Calculated properties

formula	space group	case	lab value	functional	remark	result
infinite-layer SrCuO2	P4/mmm	+4.5% shear strain between [110] and [001]	-	DFT-PBEsol	-	near-Fermi-level density of states (DOS, window half-width ≈ 0.2 eV) 0.176 states/eV per atom; average Fermi velocity 6.815 10⁵ m/s; E_strained − E_unstrained 4.434 meV/atom; shearing stress 2.446 GPa
NaLi7O4	Imm2	-	-	DFT-PBEsol	-	theoretical VBM–CBM gap 2.9 eV
HfSn2Te6	P-3m1	+2% biaxial strain parallel to (0001), zero out-of-plane strain	-	r²SCAN+D3(BJ)	-	lowest zone-centre optic mode frequency (negative when imaginary) 12.86 cm-1
AgZn2GaS4	I-42m	-	-	DFT-HSE06	-	theoretical min. direct gap 2.741 eV
half-Heusler NbIrGe	F-43m	-1.5% uniaxial strain along [111]	-	DFT-r2SCAN	-	theoretical min. direct gap 1.423 eV
molybdenum diphosphide	C2/m	-	-	r²SCAN+SOC	-	near-Fermi-level density of states (DOS, window half-width ≈ 0.2 eV) 0.222 states/eV per atom
In4GaP3As2	R3m	-	-	GFN1-xTB (tight binding)	-	lowest zone-centre optic mode frequency (negative when imaginary) 23.52 cm-1
Sc2PC	R-3m	-	-	DFT-PBEsol	-	E_form -0.9 eV/atom
Cs2LiAlCl6	Fm-3m	-	-	rSCAN	doubtful	directionally averaged hole effective mass (harmonic mean) 1.577 m_e
SiGe2	Pnnm	-	-	HSE12s	-	lowest zone-centre optic mode frequency (negative when imaginary) 64.42 cm-1
magnesium ditantalate	P42/mnm	-	refractive index = 2.07 (in the basal plane, direct focusing in a polarizing microscope)	HSE06+BSE	-	binding energy of the lowest Q = 0 exciton 0.448 eV; BSE refractive index at 589 nm 2.326
disodium acetylide	Immm	-	Na2C2 (I41/acd): formation enthalpy = 17.16 kJ/mol (298 K)	DFT-PBEsol	-	E_form 0.3 eV/atom
NbWMo4	Cmm2	-	-	TPSS	-	near-Fermi-level density of states (DOS, window half-width ≈ 0.2 eV) 0.518 states/eV per atom
hcp elemental iron	-	+2.25% shear deformation between [0001] and [1-100]	-	PET-OMat-S (machine-learned potential)	-	lowest zone-centre optic mode frequency (negative when imaginary) 247.0 cm-1
LaCeIr2Ga6	Amm2	-	-	MACE-MPA-0 (machine-learned potential)	-	cell volume per atom 20 Å³ per atom
RhAsTe	P213	-	-	DFT-HSE06	-	theoretical VBM–CBM gap 1.0 eV